Nb4GaC2P [P-6m2], at 4.5 GPa by PBEsol+DMFT -> calculated band gap 0.00 eV
Nb2PtNi3 [Pmm2] by r²SCAN -> average DOS within approximately ±0.2 eV of the Fermi level 0.671 states/eV per atom
Mg2SnSe4 [Fd-3m, No. 227] by MS0 -> cell volume per atom 24.9 A^3/atom
Sc5Ag4Zn [P4/mmm, No. 123] by WC -> average DOS within approximately ±0.2 eV of the Fermi level 0.875 states/eV per atom
Tl2O [R-3m], +1.5% uniaxial strain along [11-20], other dimensions held by rev-vdW-DF2 -> hole effective mass (harmonic mean over directions) 0.171 m_0, energy difference ΔE with respect to the unstrained lattice 0.563 meV/atom, uniaxial stress (tension positive) 0.744 GPa
SrHgAs [P-6m2] by HSE06 -> calculated band gap 0.00 eV
FeSb2O6 [P-31m, No. 162] by r²SCAN -> magnetization M 0.45 μB per atom
hcp Cu [P63/mmc, No. 194], ε_biax = +1.5% in the (0001) plane by r²SCAN (remark: without LO-TO splitting) -> highest phonon wavenumber at q = 0 (without LO–TO splitting) 252 cm^-1
MgScAlTe4 [I-4, No. 82], uniaxial [110] strain of +1% by HSE06 -> lattice constant c 12.54 Å, theoretical density 4.122 g/cc, mean NN distance 2.682 Å, shortest center-to-vertex distance in the Sc coordination polyhedron 2.799 Å, distance from Sc to its farthest first-shell neighbor 2.802 Å, mean ε_trans -0.285 %
CrB-type NbB [Cmcm], -1% uniaxial strain along [100] by r²SCAN -> unit cell dimension a 3.263 Å, lattice parameter b 8.760 Å, lattice constant c 3.175 Å, theoretical density 7.590 g/cc, mean NN distance 2.144 Å, shortest center-to-vertex distance in the Nb coordination polyhedron 2.401 Å; vs measured: NbB (Cmcm): a = 3.298, b = 8.724, c = 3.166 Å (diffraction, on the paper's own axes); unstrained NbB (Cmcm): density 7.5 g/cm³
YCuCoGe2 [I-4m2, No. 119] by r²SCAN (remark: doubtful: it includes the strain energy of another functional's geometry) -> formation energy from the elements -0.54 eV/atom
ScAuGa [Imm2, No. 44] by r²SCAN -> theoretical density 9.400 g/cc, mean NN distance 2.683 Å, unit cell dimension a 4.391 Å, lattice parameter b 6.597 Å, lattice constant c 7.602 Å, shortest distance between gold and a neighbouring atom 2.547 Å